We ran PBE on aluminum orthoarsenate (No. 65) and found that its V/N is 9.3 Å3/atom. Experimentally, AlAsO4 (P3121) has a volume of 13.66 Å³/atom (diffraction).

We ran r2SCAN+rVV10 on SrRhSi (P4/nmm) and found that its V/N is 24.3 Å3/atom.

When Al$_2$CuNi (No. 225) is calculated with r2SCAN, the V/N is 12.2 Å3/atom.

We ran r2SCAN+rVV10 on Ca5P8 (C2/m) and found that its V/N is 22.3 Å3/atom.

When CdRb$_2$Se$_4$Ti (No. 70) is calculated with r2SCAN, the V/N is 33.5 Å3/atom.

We ran r2SCAN+rVV10 on Na$_3$O (No. 164) and found that its V/N is 20.4 Å3/atom.

We ran HSE06+D3 on LaBi2Te2I5 (C2/m) and found that its V/N is 36.8 Å3/atom.

When AlBeF$_5$ (No. 9) is calculated with r2SCAN+rVV10, the V/N is 10.5 Å3/atom.

We ran r2SCAN on Cu$_4$Lu$_5$Y (No. 8) and found that its V/N is 22.1 Å3/atom.

When niobium diboride (No. 166) is calculated with r2SCAN, the V/N is 9.7 Å3/atom.

When Al$_2$Mo$_3$Ti$_3$ (No. 155) is calculated with r2SCAN+rVV10, the V/N is 15.6 Å3/atom.

When GaHY (No. 63) is calculated with r2SCAN, the V/N is 15.8 Å3/atom.

When NiRuIr2 (I4/mmm) is calculated with PBEsol, the V/N is 13.1 Å3/atom.

We ran r2SCAN on La$_3$NiPd$_4$ (No. 174) and found that its V/N is 21.8 Å3/atom.

When HgPtO (R3m) is calculated with optB86b-vdW, the V/N is 14.8 Å3/atom.

When Y4PtTe3 (Pm-3m) is calculated with PBEsol, the V/N is 27.0 Å3/atom.